We ran TPSS on rhombohedral AlAsGaN in No. 160 and found that its average DOS within approximately ±0.2 eV of the Fermi level is 0.141 states/eV per atom.
We ran PBEsol on willemite-II Si3N4 in I-43d (-3% biaxial strain in the (110) plane) and found that its calculated minimum vertical band gap is 3.860 eV. Measurements on unstrained Si3N4 (cubic spinel, Fd-3m) find a band gap of 4.8 eV (powder, soft X-ray absorption and emission spectroscopy).
We ran PBE on a 2D sheet of GeSeSnTe and found that its average in-plane Young's modulus of the sheet is 26.66 N/m.
We ran r2SCAN on Co3Fe2Ni in Pmm2 (remark: doubtful: it includes the strain energy of another functional's geometry) and found that its enthalpy of formation is 0.00 eV atom⁻¹.
We ran PBE on hexagonal carborundum (SiC) in No. 194 and found that its average DOS within approximately ±0.2 eV of the Fermi level is 0.120 states/eV per atom and its energy relative to the P63mc phase is 791.4 meV per atom.
We ran SevenNet-0 (machine-learned potential) on trigonal Ag<sub>4</sub>Li<sub>2</sub>O<sub>3</sub> in No. 164 and found that its polycrystalline shear modulus in the Voigt-Reuss-Hill approximation is 15.37 GPa, its Hill-averaged Young's modulus is 39.71 GPa, its C<sub>11</sub> is 71.26 GPa, its C<sub>12</sub> is 21.68 GPa, its C<sub>13</sub> is 18.98 GPa and its C<sub>33</sub> is 38.15 GPa.
We ran PBEsol on monoclinic GeN<sub>8</sub>Si<sub>5</sub> in No. 6 (under biaxial strain of +0.5% in the (010) plane) and found that its unit cell dimension a is 7.717 Å, its cell parameter along the b axis is 2.933 Å, its lattice parameter c is 7.740 Å, its D<sub>calc</sub> is 3.551 g cm⁻³, its mean NN distance is 1.747 Å and its smallest first-neighbour distance of silicon is 1.725 Å.
When orthorhombic Ag<sub>5</sub>I<sub>2</sub>PS<sub>4</sub> in No. 38 (under biaxial strain of -1% in the (001) plane) is calculated with PBEsol, the strain energy per atom is 0.751 meV per atom and the average in-plane stress (tensile positive) is -0.513 GPa.
When Ca4Au2PbBi in R-3m is calculated with r2SCAN+rVV10 (remark: doubtful), the average DOS within approximately ±0.2 eV of the Fermi level is 0.307 states/eV per atom.
When rhombohedral CNTaTi in No. 160 (P = 2 GPa) is calculated with PBEsol, the average DOS within approximately ±0.2 eV of the Fermi level is 0.312 states/eV per atom and the average Fermi velocity is 7.147 10⁵ m/s.
We ran SevenNet-0 (machine-learned potential) on molybdenum (Mo) and found that its polycrystalline shear modulus in the Voigt-Reuss-Hill approximation is 15.99 GPa, its Hill-averaged Young's modulus is 46.98 GPa, its C<sub>11</sub> is 321.0 GPa, its C<sub>12</sub> is 217.4 GPa, its C<sub>44</sub> is 5.20 GPa and its ν<sub>H</sub> is 0.469. As measured, Mo (Im-3m) has a shear modulus of 123 GPa (isotropic-solid value), a Young's modulus of 332 GPa (nanoindentation), a C11 of 450 GPa (bcc), a C12 of 179 GPa (single crystal), a C44 of 109 GPa (body-centered cubic, quoted earlier experiment) and a Poisson's ratio of 0.3 (bcc, polycrystal, from sound speeds).
We ran PBEsol on Sr2PbTiO6 in P4/mmm and found that its B<sub>0</sub> is 152 GPa.